DFT results

Task: estimate the HSEsol result for the (100) surface of Zn5S3Se2 [C2] (17.3 Å film).
Answer: EA 4.09 eV

Task: estimate the LDA result for the (010) surface plane of FeNiB2 [#11] (7.5-Å-thick slab) (remark: doubtful).
Answer: EA 5.42 eV

Q: What does SCAN give for a nanosheet of Bi2Sb2Se3Te3 (remark: doubtful)?
A: The EA is 4.82 eV.

Q: What does PBE give for a nanosheet of Ge2NI [#31] (1L nanosheet)?
A: The EA is 4.15 eV.

Task: estimate the PBE result for the (100) surface of LaTaO4 [I-4m2] (8.0 Å film).
Answer: EA 2.32 eV

Q: What does WC give for a sheet of Ga4Se3S (remark: doubtful)?
A: The EA is 3.96 eV.

Q: What does PBE give for the (100) surface of GeSiO4 [Pmn21] (5.6 Å film)?
A: The EA is 4.82 eV.

Task: estimate the rev-vdW-DF2 result for the (010) surface plane of In2GaP2As [#44] (18.4-Å-thick slab).
Answer: EA 4.44 eV

Q: What does HSE06@PBE give for the (10-10) surface plane of wurtzite aluminum nitride (10.7-Å-thick slab)?
A: The EA is 2.56 eV.
Experiment gives AlN (P63mc) an electron affinity of 1.9 eV.

Task: estimate the PBEsol result for the (010) surface of Pb2ZrTiO6 [Amm2] (12.0 Å film).
Answer: EA 3.12 eV

Q: What does LDA give for a nanosheet of GeSb2Se2Te2 (remark: doubtful)?
A: The EA is 5.68 eV.

Task: estimate the PBE+D4 result for the (110) surface plane of SrCaSbI [#123] (9.9-Å-thick slab).
Answer: EA 3.06 eV

Task: estimate the HSE06@PBE result for the (11-20) surface plane of Sn2SeTe [#166] (8.7-Å-thick slab).
Answer: EA 3.69 eV

Q: What does HSEsol give for the (010) surface plane of NaLi2Sc3N3Cl3 [#8] (15.0-Å-thick slab)?
A: The EA is 1.74 eV.

Task: estimate the HSE06@PBE result for the (001) surface plane of anatase hafnium oxide (5.2-Å-thick slab).
Answer: EA 1.71 eV
Experiment gives HfO2 (phase not stated) an electron affinity of 2.7 eV.

Q: What does HSE06 give for a nanosheet of MgGeTi2O6 (remark: doubtful)?
A: The EA is 3.69 eV.

Q: What does HSE06 give for the (11-20) surface plane of MgScGaO4 [#160] (6.6-Å-thick slab)?
A: The EA is 2.15 eV.

Task: estimate the LDA result for the (001) surface of SnGeO4 [P21/c] (5.1 Å film).
Answer: EA 6.62 eV

Task: estimate the PBE result for the (110) surface of Rb2ClBr [P4/mmm] (14.5 Å film).
Answer: EA 1.50 eV

Q: What does BLYP+D3 give for a nanosheet of SnSSe [#156] (1L nanosheet) (remark: doubtful)?
A: The EA is 5.07 eV.

Q: What does r2SCAN give for a nanosheet of WSeTe (remark: doubtful)?
A: The EA is 3.33 eV.

Q: What does r2SCAN give for the (100) surface plane of low cristobalite (silica) (12.6-Å-thick slab)?
A: The EA is 3.86 eV.
As measured, SiO2 (amorphous) has an electron affinity of 0.9 eV (300 K, approximate).

Q: What does HSE06@PBE give for the (100) surface plane of Zn3O2S [#44] (7.0-Å-thick slab)?
A: The EA is 4.08 eV.

Q: What does PBE+D3(BJ) give for a sheet of In2TeSe [R3m] (3 layers) (remark: doubtful)?
A: The EA is 4.27 eV.

Task: estimate the PBEsol result for the (010) surface of BiSI [Pnma] (6.2 Å film).
Answer: EA 4.26 eV
In experiments on BiSI (Pnma), the electron affinity is 4.3 eV (film, nanostructure, UPS ionisation energy minus optical gap).

Task: estimate the PBE+D3(BJ) result for a nanosheet of Mo3S4Se2 [#8] (1L nanosheet) (remark: doubtful).
Answer: EA 3.71 eV

Q: What does HSE06 give for the neutral point defect Ti_Hf in a sheet of Hf3TiSe8 (supercell size: 36 atoms)?
A: The EA is 5.06 eV.

Q: What does PBE+D3(BJ) give for a nanosheet of In3GaTe2Se2 [#8] (1L nanosheet) (remark: doubtful)?
A: The EA is 4.33 eV.

Q: What does r2SCAN+rVV10 give for a nanosheet of Ge2Sb4SeTe7 [#8] (2L) (remark: doubtful)?
A: The EA is 4.24 eV.

Task: estimate the PBE result for the (11-20) surface plane of Sr2NF (strontium nitride fluoride) [#166] (5.7-Å-thick slab).
Answer: EA 2.39 eV

Task: estimate the LDA result for the (110) surface plane of zinc-blende mercury selenide (4.3-Å-thick slab).
Answer: EA 4.30 eV

Task: estimate the PBE result for the (100) surface plane of In2SeS [#31] (8.2-Å-thick slab).
Answer: EA 4.37 eV